GGA-PBEsol predicts that Co2Ni (space group Cm) has a magnetic moment per atom of 1.3 μB/atom. SevenNet-0 (machine-learned potential) gives Ge$_{2}$NiRu (space group P4/mmm) (under biaxial strain of +3% in the (001) plane, other dimensions fixed) an E$_{strained}$ − E$_{unstrained}$ of 20.69 meV per atom and a mean in-plane stress (negative in compression) of 7.243 GPa. GGA-PBE predicts that N$_{4}$NbTi$_{3}$ (space group P4/mmm) (+1.2% strain applied along the [110] axis) (remark: doubtful) has an E$_{strained}$ − E$_{unstrained}$ of 2.282 meV per atom. DFT-LDA predicts that Cs2SnGeBr6 (space group P4/m) (+2.4% biaxial strain in the (100) plane) has a reciprocal of the direction-averaged inverse hole effective mass of 0.051 mₑ. PBE+D3(BJ) gives Cs2NaAuCl6 (space group I4/mmm) (+2.4% biaxial strain in the (110) plane) a volume per atom of 32 Å³/atom. GGA-PBEsol gives AgAl$_{6}$Co$_{3}$Ni$_{2}$ (space group P$\bar{3}$m1) (remark: doubtful: it includes the strain energy of another functional's geometry) a formation energy of -0.5 eV/atom. PET-MAD-S 1.6 (machine-learned potential) gives chalcopyrite silver aluminum selenide (under biaxial strain of +3% in the (110) plane, other dimensions fixed) a minimum optical phonon frequency ω$_{min}$ at the Γ point (imaginary modes negative) of 38.08 cm^-1. MACE-MPA-0 (machine-learned potential) predicts that CNaSbTi$_{2}$ (space group P4/mmm) (remark: without LO-TO splitting) has a highest Γ-point phonon frequency of 379 cm^-1. GGA-PBE gives GaHf (space group P$\bar{6}$m2) a mass density of 10.53 g/cm³, a mean distance to the closest neighbouring atom of 2.936 angstrom, a lattice constant a of 3.123 angstrom, a unit-cell parameter c of 4.634 angstrom and an avg. NN distance at the Ga site (12 neighbors) of 3.029 angstrom. PBE+D3(BJ) gives ZnSe (zinc selenide) (space group P6$_{3}$/mmc) a formation energy of -0.4 eV/atom. In the lab, ZnSe (F-43m) shows a formation enthalpy of -0.8447 eV/atom (298 K). SevenNet-l3i5+D3(BJ) (machine-learned potential) predicts that In2Ga3SbAs4 (space group R3m) (remark: without LO-TO splitting) has a highest Γ-point phonon frequency of 236 cm^-1. r2SCAN+D3(BJ) gives NbPtSe$_{2}$Te$_{2}$ (space group Pm) (remark: doubtful: it includes the strain energy of another functional's geometry) a formation energy of -0.5 eV/atom. WC gives Al$_{3}$AsP$_{2}$ (space group P3m1) a calculated energy gap of 1.2 eV. GGA-PBE predicts that ordered Ge$_{0.8125}$Si$_{0.1875}$ (space group Cm) has a formation energy of 0.0 eV/atom. SevenNet-0 (machine-learned potential) predicts that ordered Mg$_{0.5}$Zn$_{0.5}$CuO$_{2}$ (space group P3m1) has a formation energy of -1.2 eV/atom. GGA-PBEsol predicts that Ge3N4 (space group P31c) (+2% biaxial strain in the (0001) plane) (remark: doubtful) has a reciprocal of the direction-averaged inverse hole effective mass of 1.294 mₑ. PET-OMat-S (machine-learned potential) predicts that ordered Ge$_{0.5}$Si$_{2.5}$N$_{4}$ (space group Pm) (+0.5% biaxial strain parallel to (010)) has a volume per atom of 11 Å³/atom. GGA-PBE gives KVSb4 (space group Pnma) a largest atomic spin magnetic moment of 1.500 Bohr magnetons. GGA-PBEsol predicts that ordered In$_{0.5}$Al$_{0.5}$P$_{0.75}$As$_{0.25}$ (space group Pm) has an electron band mass of 0.32 mₑ. GGA-PBEsol predicts that zinc-blende CdTe (space group F-43m) (+1% uniaxial strain along [111]) (remark: doubtful) has a static dielectric constant κ of 13. In experiments on unstrained CdTe (zincblende, F-43m), the static permittivity is 10.2 (300 K). DFT-LDA predicts that ordered In$_{0.4}$Al$_{0.4}$Ga$_{0.2}$P (space group C2) (remark: doubtful: it includes the strain energy of another functional's geometry) has a formation energy of -0.4 eV/atom. r²SCAN gives CdHg$_{5}$Se$_{6}$ (space group P1) a mass density of 8.060 g/cm³, a mean distance to the closest neighbouring atom of 2.527 angstrom, a lattice constant a of 4.314 angstrom, a unit-cell edge length b of 7.664 angstrom, a unit-cell parameter c of 10.62 angstrom and an avg. NN distance at the Se site (4 neighbors) of 2.854 angstrom. PBE+D3(BJ) gives ordered Ti$_{0.5}$Zr$_{0.5}$Ta$_{0.5}$Nb$_{0.5}$S$_{4}$ (space group P2/m) a formation energy of -1.3 eV/atom. SCAN gives Co$_{3}$MoRh$_{3}$Ti (space group P4mm) (-0.8% biaxial strain parallel to (001)) a density of states within about 0.2 eV of the Fermi energy of 0.605 states/eV per atom. GFN1-xTB (tight binding) gives WS2 (space group P63/mmc) (+4.5% biaxial strain in the (0001) plane) a volume per atom of 18 Å³/atom. Experimentally, unstrained WS2 (P63/mmc) has a volume of 17.68 Å³/atom (diffraction). GGA-PBE predicts that ThCr2Si2-type As$_{2}$LaPd$_{2}$ (under biaxial strain of +2% in the (001) plane, other dimensions fixed) has a density of states within about 0.2 eV of the Fermi energy of 0.323 states/eV per atom, an E$_{strained}$ − E$_{unstrained}$ of 10.40 meV per atom and a mean in-plane stress (negative in compression) of 3.845 GPa. DFT-LDA gives perovskite cesium calcium fluoride a calculated minimum direct energy gap of 7.274 eV. LAK predicts that Zn2SeTe (space group P3m1) has a formation energy of -0.7 eV/atom. r²SCAN predicts that MoNbS$_{4}$ (space group P$\bar{6}$m2) (+0.5% strain applied along the [1$\bar{1}$00] axis) has a density of states within about 0.2 eV of the Fermi energy of 0.418 states/eV per atom. PET-MAD-S 1.6 (machine-learned potential) gives Ca3AsI3 (space group Pm-3m) a volume per atom of 34 Å³/atom. GLLB-SC gives CuPt-ordered InGaP2 (space group R3m) (-1.2% biaxial strain in the (10-10) plane) a calculated minimum direct energy gap of 1.242 eV. In the lab, unstrained Ga0.5In0.5P (CuPt-ordered, R3m) shows a band gap of 1.85 eV (298 K, ordered alloy, smallest gap observed). r²SCAN gives TaW2MoN4 (space group P-3m1) (-0.8% biaxial strain in the (0001) plane) a volume per atom of 10 Å³/atom.